Calculated properties

With G0W0 from r2SCAN, we obtain for As₂Te₂S in R3̄m, no. 166 a calculated band gap by G0W0 to which the spectrum is moved of 0.93 eV and a calculated band gap by G0W0 of 0.93 eV.

Calculations on MgCd₄Te₅ in I4̄, no. 82 with G0W0 from r2SCAN yield a calculated band gap by G0W0 to which the spectrum is moved of 2.24 eV and a calculated band gap by G0W0 of 2.24 eV.

With G0W0 from r2SCAN, we obtain for Sr₂AuSb in Fm3̄m, no. 225 a calculated band gap by G0W0 to which the spectrum is moved of 1.05 eV and a calculated band gap by G0W0 of 1.05 eV.

With G0W0 from r2SCAN, we obtain for Cr₂Ta₂O₁₁ in R3̄m, no. 166 (gap: G0W0, wavelength: 193, thickness: 500) a calculated band gap by G0W0 to which the spectrum is moved of 3.68 eV.

With G0W0 from r2SCAN, we obtain for Na₂MgSnTe₄ in I4̄2m, no. 121 a calculated band gap by G0W0 to which the spectrum is moved of 1.67 eV and a calculated band gap by G0W0 of 1.67 eV.

With G0W0 from r2SCAN, we obtain for Cd₄BeSe₅ in I4̄, no. 82 a calculated band gap by G0W0 to which the spectrum is moved of 2.23 eV and a calculated band gap by G0W0 of 2.23 eV.

Calculations on Sr₂SbCl in R3̄m, no. 166 with G0W0 from r2SCAN yield a calculated band gap by G0W0 to which the spectrum is moved of 2.01 eV and a calculated band gap by G0W0 of 2.01 eV.

With G0W0 from r2SCAN, we obtain for MgGa₂GeN₄ in Pmn2₁, no. 31 a calculated band gap by G0W0 to which the spectrum is moved of 4.00 eV and a calculated band gap by G0W0 of 4.00 eV.

With G0W0 from r2SCAN, we obtain for CaTi₂SnO₆ in Pmn2₁, no. 31 (gap: G0W0, wavelength: 633, thickness: 500) a calculated band gap by G0W0 to which the spectrum is moved of 2.66 eV.

In experiments on Sr3AlSb3 (Cmce), the band gap is 0.7 eV. With G0W0 from r2SCAN, we obtain for Sr₃AlSb₃ in Cmce, no. 64 a calculated band gap by G0W0 to which the spectrum is moved of 1.35 eV and a calculated band gap by G0W0 of 1.35 eV.

Calculations on MgGeAs₂ in I4̄2d, no. 122 with G0W0 from r2SCAN yield a calculated band gap by G0W0 to which the spectrum is moved of 1.77 eV.

With G0W0 from r2SCAN, we obtain for Ca3SbBO3 in P63/mmc (gap: G0W0, wavelength: 589, thickness: 500) a calculated band gap by G0W0 to which the spectrum is moved of 3.65 eV.

When Sr2MgWO6 (I4/m) is measured, the optical gap is 3.6 eV (at room temperature, from the onset of optical absorption). With G0W0 from r2SCAN, we obtain for tetragonal Sr₂MgWO₆ (gap: G0W0, wavelength: 365, thickness: 500) a calculated band gap by G0W0 to which the spectrum is moved of 5.07 eV.

Calculations on GeNb₂O₆ in C2/c, no. 15 with G0W0 from r2SCAN yield a calculated band gap by G0W0 to which the spectrum is moved of 3.25 eV and a calculated band gap by G0W0 of 3.25 eV.

In the lab, InGa3N4 (alloy, P63mc) shows a band gap of 2.55 eV (film, 105 nm, 295 K, optical transmission). Calculations on InGa₃N₄ in Pmn2₁, no. 31 with G0W0 from r2SCAN yield a calculated band gap by G0W0 to which the spectrum is moved of 2.52 eV and a calculated band gap by G0W0 of 2.52 eV.

Calculations on MgCd₄Se₅ in I4̄, no. 82 with G0W0 from r2SCAN yield a calculated band gap by G0W0 to which the spectrum is moved of 2.25 eV and a calculated band gap by G0W0 of 2.25 eV.

With G0W0 from r2SCAN, we obtain for MgScO(BO₃) in Pnma, no. 62 (gap: G0W0, wavelength: 589, thickness: 500) a calculated band gap by G0W0 to which the spectrum is moved of 7.79 eV.